Computed values

compound; space group; system; expt.; method; remark; result
LaScAuSi2; I-4m2, tetragonal; -; -; GGA-PBEsol; -; "DOS within ~0.2 eV of E_F 0.530 states/eV per atom; G_Hill 53.19 GPa; VRH Young's modulus 135.8 GPa; C11 176.0 GPa; C12 66.43 GPa; C13 68.31 GPa"
Ni3In2Ge; P6/mmm, hexagonal; (11-20)-plane biaxial strain: -2.4%, cell clamped out of plane; -; TM; -; theoretical energy band gap 0.00 eV
Ba2GaNbO6; Fm-3m; -; -; GGA-PBEsol; doubtful; electron effective mass 1.58 m0
PtSi4C4Sn; P3m1, trigonal; (11-20) in-plane biaxial strain of +1.5%; -; r²SCAN; -; "cell parameter a 3.215 Å; c lattice constant 14.71 Å; crystal density 6.047 g/cc; nearest-neighbor distance averaged over all atoms 1.950 Å; d_min(C–first shell) 1.854 Å; longest C–X distance (X = first-shell neighbor) 1.974 Å"
AgTi4; I4/mmm, tetragonal; +1.5% shear, axes [100] and [001]; -; PET-OMat-S (machine-learned potential); -; "energy difference ΔE with respect to the unstrained lattice 0.764 meV/atom; shearing stress (τ) 0.944 GPa"
HfV3S6; R-3; -; -; HSE; -; E_f -1.08 eV per atom
nickel oxide (NiO); R-3m, rhombohedral; ε_[1-100] = -2%, uniaxial; unstrained NiO (NaCl type, rhombohedrally distorted, R-3m): ordered moment = 1.8 μB (for Ni); r2SCANh; -; "maximum site-projected spin moment 1.670 Bohr magnetons; energy difference ΔE with respect to the unstrained lattice 3.033 meV/atom; uniaxial tensile stress (negative in compression) -5.345 GPa"
NbRhIr2; P4/mmm, tetragonal; -; -; SevenNet-l3i5 (machine-learned potential); -; B_0 288 GPa
Mg3ZnO4; P-6m2, hexagonal; (0001) in-plane biaxial strain of +1.5%; -; HSE; -; theoretical min. direct gap 4.382 eV
Li2AgIrCl6; P-3m1, trigonal; -; -; LDA; -; theoretical min. direct gap 1.778 eV
Hg4TeSe3; Pm, monoclinic; -; -; HSE06+D3(BJ); -; ΔH_mix relative to HgSe (Pnma) and HgTe (Pnma) 7.061 meV/atom
RhAsTe; P213, cubic; with the lattice vectors of RhAsSe; -; r²SCAN; doubtful; "average electronic part of the relative permittivity 19.48; long-wavelength refractive index n_∞ averaged over polarisation directions 4.414"
CsZn4BiAs2; P4/mmm, tetragonal; 1 GPa; -; r²SCAN; -; DOS within ~0.2 eV of E_F 0.075 states/eV per atom
AlB5N6; P3m1, trigonal; (0001) in-plane biaxial strain of +0.75%; -; r²SCAN; -; theoretical min. direct gap 5.573 eV
Hg3Zn5S5Se3; P3m1, trigonal; (0001)-plane biaxial strain: +2.4%, cell clamped out of plane; -; r²SCAN; -; "energy difference ΔE with respect to the unstrained lattice 10.90 meV/atom; half-trace of the in-plane stress tensor (compression negative) 3.002 GPa"
trichromium silicide (Cr3Si); Fm-3m, cubic; ε_[001] = -1.6%, uniaxial; unstrained Cr3Si (Pm-3n): volume = 11.81 Å³/atom (diffraction); GGA-PBEsol; -; mean atomic volume 11.2 Å³/atom
Co7In; Fm-3m; -; -; GGA-PBEsol; -; theoretical energy band gap 0.00 eV
Mg2Cd3ZnO6; C2, monoclinic; -; -; HSE; -; "crystal density 4.455 g/cc; nearest-neighbor distance averaged over all atoms 2.024 Å; cell parameter a 8.267 Å; unit-cell parameter b 8.368 Å; c lattice constant 5.898 Å; conventional unit-cell parameter β 91.08 °"
HgCdS2; Cm; -; -; PET-OMat-S (machine-learned potential); without LO-TO splitting; ω_max(Γ) 276 cm^-1
Ca2N2S; C2/c, monoclinic; -; -; PET-MAD-S 1.6 (machine-learned potential); -; mean atomic volume 17.6 Å³/atom
TiAlH6; R-3, rhombohedral; -; -; RPA@PBEsol; doubtful: it includes the strain energy of another functional's geometry; E_f 0.13 eV per atom
MgZrNi2; Fm-3m, cubic; +1.5% shear, axes [001] and [110]; -; vdW-DF2; without LO-TO splitting; ω_max(Γ) 293 cm^-1
RbMgSbBr6; P312, trigonal; -; -; PET-OMat-S (machine-learned potential); -; wavenumber of the lowest-lying optical phonon at the Brillouin zone centre (negative if imaginary) 28.67 cm^-1
Be2ZnCdS4; Pm, monoclinic; -; -; sX-LDA; -; theoretical min. direct gap 3.109 eV
Cu2TeBr6; R-3; -2.4% uniaxial strain along [1-100]; -; HSE06+D3; -; "theoretical min. direct gap 2.564 eV; energy difference ΔE with respect to the unstrained lattice 1.261 meV/atom"
Li3Zn; I4/mmm; on the lattice of Pd3Zn; -; optB88-vdW; -; "DOS within ~0.2 eV of E_F 0.369 states/eV per atom; avg. Fermi velocity v_F 8.549 10⁵ m/s"
MgNi2Al; P4/mmm, tetragonal; -; -; LDA; -; mean atomic volume 12.3 Å³/atom
SrMoF6; I4/m; +2% uniaxial strain along [110]; -; r²SCAN; doubtful: the cells may differ in a second way, such as a distortion that only some of them made, so their differences needn't come from the stated change; energy difference ΔE with respect to the unstrained lattice -15.18 meV/atom
Si3Ge3N8; Cc, monoclinic; -; -; WC; doubtful: it includes the strain energy of another functional's geometry; E_f -0.64 eV per atom
RbLiSnCl6; P312, trigonal; 3 GPa; -; r²SCAN; without LO-TO splitting; ω_max(Γ) 344 cm^-1
ZnHg3S4; P-43m; -; -; r²SCAN; -; theoretical energy band gap 0.40 eV
WNi3; Pm-3m, cubic; -; -; HISS; -; magnetic moment 0.53 μB/atom